Computed values

Within r2SCAN, a (110)-oriented surface of ScRhPtZn (#216) (6.6 Å film) is found to have an electron work function of 4.20 eV.

Within r2SCAN, WV2O6 (P42/mnm) is found to have a DOS near E_F (about ±0.4 eV) of 0.368 states/eV per atom, a spin polarization near E_F of 99.20 % and a maximum local spin moment of 1.566 μ_B. When WV2O6 (P42/mnm) is measured, the ordered moment is 0.9 μB (for V, neutron powder diffraction).

Ca3Sn5GeP6 (Cm) was studied in PET-OMat-S (machine-learned potential) (remark: doubtful: it includes the strain energy of another functional's geometry), where its energy of mixing ΔE_mix (reference states: CaGe2P2 and CaSn2P2, both in space group R-3m) equals 5.444 meV/atom.

BaWO4 (#11) was studied in PET-OMAD-S (machine-learned potential), where its V/N equals 14.6 Å^3/atom.

In4SiCS2 (I-42m) was studied in PBE0+SOC, where its polycrystalline shear wave velocity equals 2.603 km s⁻¹ and its Debye temperature derived from elastic moduli equals 301.5 K.

Y2SSe2 (Immm) was studied in PBEsol, where its K_0 equals 48 GPa.

A neutral silicon-on-magnesium antisite defect (SiMg) in MgLaAgSi2 (#119) (25-atom cell) was studied in r2SCAN, where its mean radial shift ⟨Δr⟩ of the defect's first neighbours (negative if inward) equals -0.141 Å and its largest displacement of a host atom equals 0.149 Å.

Silicon-site zinc (ZnSi) in Mn2Ni3Si (#194) (1 in 6) was studied in PBEsol+DMFT, where its max. long-lived d moment (PM state) equals 3.651 μ_B and its maximum instantaneous local moment of a d shell equals 3.785 μ_B.

Within r2SCAN, boron-site bromine (BrB) in AlB2-type TaB2 (1 in 16) is found to have an energy of substitution of 8.80 eV.

Within r2SCAN+D3(BJ), a two-dimensional (2D) nanosheet of ordered Hf0.5Zr0.5STe (#12) (1 layer) is found to have a formation energy of -1.34 eV/atom.

Within N12-SX, the (100) surface of Ba4As2O (I4mm) (12.6 Å film) is found to have a computed bandgap energy of 0.31 eV.

Within PBEsol, a neutral vacancy on the aluminum sublattice (VAl) (next to 4 Al, 1 Nb and 7 Ti) in Ti5NbAl6 (#71) (36-atom cell) is found to have a DOS near E_F (about ±0.4 eV) of 0.841 states/eV per atom.

Within PBEsol, LaAuZnAs2 (P3m1) (remark: without LO-TO splitting) is found to have a highest phonon wavenumber at q = 0 (without LO–TO splitting) of 193 cm-1.

Within HSE06, tellurium-site chlorine (ClTe) in Ag2Te2Se (#2) (1 in 14) is found to have a DOS near E_F (about ±0.4 eV) of 0.394 states/eV per atom.

Within HSE03, germanium-site arsenic (AsGe) (site 6 of 8) in SnGe2 (#8) (1 in 24) is found to have a DOS near E_F (about ±0.4 eV) of 0.144 states/eV per atom.

A (101)-oriented surface of LuPb2 (#139) (10.9 Å film) was studied in r2SCAN, where its average nearest-neighbor distance ⟨d_NN⟩ equals 3.225 Å, its separation of the film's two opposite outermost atomic planes equals 9.430 Å and its closest atom–atom distance equals 3.181 Å.